First-principles data

We ran r²SCAN0 on zircon-type yttrium orthovanadate (remark: the highest of several in any direction) and found that its LO phonon frequency at Γ is 1014 cm-1.
We ran DFT (LDA) on lithium fluoride (LiF) and found that its longitudinal wave velocity v$_l$ is 7.68 km s⁻¹, its S-wave velocity V$_S$ is 4.65 km s⁻¹ and its Debye temperature is 781 K. Experiment gives it a longitudinal speed of sound of 7.2 km/s (298 K), a transverse speed of sound of 4.285 km/s (rock salt, 297 K, adiabatic, Hill average from single-crystal constants, resonance) and a Debye temperature of 735 K (rocksalt, calorimetric, low-temperature limit).
When Th3N4 (R-3m) is calculated with optB88-vdW, the mean atomic volume is 17.1 Å³ per atom. Measurements on it find a volume of 16.94 Å³/atom (diffraction).
When monoclinic niobium triselenide (NbSe$_3$) (P2$_1$/m, No. 11) is calculated with AM05, the C33 is 79.0 GPa, the C44 is 31.0 GPa and the C66 is 4.8 GPa.
When triclinic Cs$_2$In$_2$(Te$_4$O$_{10}$)(TeO$_3$)$_2$ (P$\bar{1}$, No. 2) is calculated with vdW-DF-cx, the calculated E$_{gap}$ is 2.99 eV.
When cubic cobalt disulfide (CoS$_2$) (Pa$\bar{3}$, No. 205) is calculated with DFT-PBE, the enthalpy of formation is -0.36 eV/atom. Experiment gives CoS2 (Pa-3) a formation enthalpy of -33.5 kcal/mol (298 K).
When Mo2BC (Cmcm) is calculated with B3LYP, the mean atomic volume is 10.5 Å³ per atom.
When stephanite (Ag$_5$SbS$_4$) (using the r²SCAN-relaxed structure) is calculated with B3LYP (remark: it relaxed far from the starting structure), the calculated lowest direct bandgap is 1.92 eV. In the lab, it shows a band gap of 1.62 eV (stephanite, powder, diffuse reflectance spectroscopy).
When half-Heusler HfPdSn (F-43m) is calculated with r²SCAN+D3, the enthalpy of formation is -0.78 eV/atom.
We ran HSEsol on Zn2P2S6 (C2/m) and found that its calculated lowest direct bandgap is 3.54 eV.
When FeSi-type osmium monosilicide (P2$_1$3, No. 198) is calculated with MACE-MPA-0 (a learned potential that was trained on PBE), at its own relaxed structure and not DFT's, the enthalpy of formation is -0.38 eV/atom. Experiment gives it a formation enthalpy of -65.2 kJ/mol (298 K).
We ran rev-vdW-DF2 on orthorhombic GdNi (Cmcm, No. 63) and found that its lattice parameter along the a axis is 3.717 angstrom, its unit cell dimension b is 10.255 angstrom and its lattice parameter c is 4.209 angstrom. Experimentally, it has a = 3.778, b = 10.365, c = 4.221 Å (diffraction, on the paper's own axes).
When benitoite-type BaTiSi$_3$O$_9$ is calculated with r²SCANh, the calculated E$_{gap}$ is 4.70 eV.
We ran G0W0 from r²SCAN on triclinic KAg$_2$SbS$_3$ (P$\bar{1}$, No. 2) (using the r²SCAN-relaxed structure) and found that its calculated E$_{gap}$ is 2.84 eV.
We ran r²SCAN+D4 on CdCl2-type nickel diiodide and found that its enthalpy of formation is -0.34 eV/atom. In experiments on NiI2 (R-3m), the formation enthalpy is -86 kJ/mol (hexagonal).
When calcite-type vanadium borate (R$\bar{3}$c, No. 167) is calculated with revPBE, the mean atomic volume is 9.3 Å³ per atom. Experiment gives VBO3 (R-3c) a volume of 8.64 Å³/atom (diffraction).
When double perovskite cesium sodium iron chloride (Fm$\bar{3}$m, No. 225) is calculated with vdW-DF-cx, the mean atomic volume is 27.3 Å³ per atom. As measured, it has a volume of 27.64 Å³/atom (300 K, diffraction).
When beta-Bi$_2$Mo$_2$O$_9$ is calculated with SCAN, the calculated E$_{gap}$ is 2.97 eV. Experiment gives it an optical gap of 2.7 eV (direct transition assumed, diffuse reflectance Tauc plot).
When dolomite calcium magnesium carbonate (R$\bar{3}$, No. 148) is calculated with r²SCAN0, the static relative permittivity is 7.1. Experimentally, it has a static permittivity of 6.8 (dolomite, at GHz frequency).
When iridarsenite (iridium diarsenide) is calculated with PBE+D3, the enthalpy of formation is -0.48 eV/atom.
When baryte (barium sulfate) is calculated with PBE0, the rigidity modulus μ of the isotropic aggregate is 16.2 GPa, the polycrystalline Young's modulus E is 44.1 GPa, the isotropic transverse contraction ratio is 0.363, the C11 is 89.0 GPa, the C12 is 44.6 GPa and the C13 is 35.0 GPa. In experiments on it, the shear modulus is 22.8 GPa (barite), the Young's modulus is 57.8 GPa (barite, polycrystal, natural massive barite) and the Poisson's ratio is 0.32 (barite, isotropic polycrystal average).
When Cs₂TlAgBr₆ (#225) is calculated with DFT (r2SCAN), the mean atomic volume is 34.7 Å³ per atom.
When gallium(III) nitride (GaN) is calculated with PET-OMat (a learned potential that was trained on PBE), at its own relaxed structure and not DFT's, the enthalpy of formation is -0.46 eV/atom. Measurements on it find a formation enthalpy of -37.7 kcal/mol (standard heat of formation extracted from N2 equilibrium pressure curve, equilibrium N2 pressure).
When monoclinic lanthanum vanadate (LaVO$_4$) (P2$_1$/c, No. 14) is calculated with DFT-PBEsol (remark: without LO-TO splitting), the highest phonon wavenumber at q = 0 (without LO–TO splitting) is 885 cm-1. In experiments on it, the highest zone-centre phonon is 874.1 cm⁻¹ (monoclinic monazite, powder, 300 K, Raman spectroscopy).
When orthorhombic B2 Bi2 O7 Zn1 (Pba2) is calculated with B3LYP, the rigidity modulus μ of the isotropic aggregate is 48.5 GPa, the polycrystalline Young's modulus E is 123 GPa, the isotropic transverse contraction ratio is 0.266, the C11 is 159 GPa, the C12 is 48.0 GPa and the C13 is 57.7 GPa.
We ran optB86b-vdW on cubic yttrium dialuminide (YAl$_2$) (Fd$\bar{3}$m, No. 227) and found that its mean atomic volume is 20.1 Å³ per atom.
When cubic Nd$_3$Te$_4$ (I$\bar{4}$3d, No. 220) is calculated with AM05, the mean atomic volume is 29.6 Å³ per atom. Measurements on it find a volume of 29.95 Å³/atom (diffraction).
When hexagonal caesium arsenide (Cs$_3$As) (P6$_3$cm, No. 185) is calculated with revTPSS, the enthalpy of formation is -0.31 eV/atom.
When cubic double perovskite barium magnesium tungstate is calculated with HSE06, corrected for spin-orbit coupling, the enthalpy of formation is -2.79 eV/atom.
When Mn2ZnAs2 (P-3m1) is calculated with r²SCAN+D4, the spin moment at the Mn site is 3.96 μ_B.
When tephroite (manganese(II) orthosilicate) is calculated with vdW-DF-cx, the longitudinal wave velocity v$_l$ is 6.57 km s⁻¹, the S-wave velocity V$_S$ is 3.23 km s⁻¹ and the Debye temperature is 477 K. Experimentally, it has a longitudinal speed of sound of 6.988 km/s (olivine, single crystal, 298 K, Hill average of single-crystal constants, resonance), a transverse speed of sound of 3.636 km/s (olivine, single crystal, 298 K, Hill average of single-crystal constants, resonance) and a Debye temperature of 535.2 K (olivine, single crystal, 298 K, from elastic constants, Hill average of single-crystal constants, resonance).
When triclinic K$_2$Mn(SO$_4$)$_2$·2H$_2$O (P$\bar{1}$, No. 2) is calculated with BLYP, the mean atomic volume is 13.0 Å³ per atom. Measurements on it find a volume of 11.94 Å³/atom (diffraction).